Computed values

Crystal; Symmetry; Case; observed; Functional; Remark; Result
As2 Ba1 Cr2; I4/mmm; -; -; r2SCAN; -; "modulus of rigidity 30 GPa; E-modulus 76 GPa"
Fe2 Ga1 Nd6; Immm; -; -; r2SCAN; 4f moments left out; magnetic moment 0.0 μB per atom
Bi2 Ir1 Te6 V1; Pc; -; -; r2SCAN+rVV10; -; "largest atomic magnetic moment 2.06 Bohr magnetons; magnetization 0.00 T; magnetic energy difference ΔE = E_other − EFM (lowest-energy other order) -3 meV per magnetic atom"
Al1 Mn3; P6₃/mmc; -; -; r2SCAN; -; mean atomic volume 14 Å³/atom
Co4 Sn5; P-4c2; -; -; r2SCAN; -; mean atomic volume 18 Å³/atom
YSn; Cmcm; -; -; r2SCAN; -; mean atomic volume 28 Å³/atom
Ba2 Bi1 In1 O6; Fm-3m; -; -; r2SCAN; -; mean atomic volume 15 Å³/atom
SrScRhS4; R3m; -; -; r2SCAN; -; formation energy -1.5 eV per atom
In12P10S3; R3; (11-20) surface; -; r2SCAN+rVV10; may be polar; surface energy per unit area 0.9 J/m²
Be1 O1 Si3; P1; -; -; r2SCAN; -; "crystal density 2.40 g/cm^3; cohesive energy per atom 5.02 eV per atom; DOS at the Fermi level 0.066 per eV per atom"
Fe1 Ni1; R-3m; -; Fe1 Ni1 (P4/mmm): volume 11.49 Å³/atom (diffraction); r2SCAN; -; mean atomic volume 11 Å³/atom
Ca2 Mg1 O3; Cmc2₁; -; -; r2SCAN; -; "crystal density 3.26 g/cm^3; E_compound − E_competing phases 55 meV/atom; cohesive energy per atom 5.48 eV per atom"
In1 Na1 O4 Sn1; P2₁/c; -; -; HSE06; -; "calculated Eg^dir 3.47 eV; calculated electronic band gap Eg with SOC included 3.36 eV; crystal density 6.19 g/cm^3; E_compound − E_competing phases -4 meV/atom"
In2 Mo1 O3; Pm; -; -; r2SCAN; -; "crystal density 6.26 g/cm^3; E_compound − E_competing phases 291 meV/atom; cohesive energy per atom 4.44 eV per atom; DOS at the Fermi level 0.17 per eV per atom"
VFeAu; P4/nmm; -; -; PBEsol; -; calculated band gap 0.0 eV
Ca1 Hf1 O1; Pmmn; -; -; r2SCAN; -; formation energy -2.1 eV per atom
B2 Be3 Si1 (301) surface; Pnma; -; -; r2SCAN; -; surface energy per unit area 1.7 J/m²
Li5AsO; P21/m; -; -; r2SCAN+rVV10; -; magnetic moment 0.0 μB per atom
Rb2CrCl5·H2O; Pnma; -; -; r2SCAN+U; -; B0 14 GPa
Cr2 O3; R32; -; Cr2 O3 (R-3c): formation enthalpy -270 kcal/mol (298 K); HSE06; -; formation energy -2.3 eV per atom
Bi2 Cr1 S6 Sb1; P2₁/m; -; -; r2SCAN+rVV10; -; "crystal density 5.81 g/cm^3; E_compound − E_competing phases 18 meV/atom; cohesive energy per atom 3.57 eV per atom"
Mg1 Se3 Zn2; Cmc2₁; -; -; HSE06, with r2SCAN's spin-orbit correction; -; calculated bandgap of the PV cell absorber 2.76 eV
As1 O4 W1; P-1; -; -; r2SCAN+rVV10; -; mean atomic volume 15 Å³/atom
Mo9 O26; P2/c; -; -; r2SCAN+U; -; "modulus of rigidity 49.8 GPa; E-modulus 128 GPa"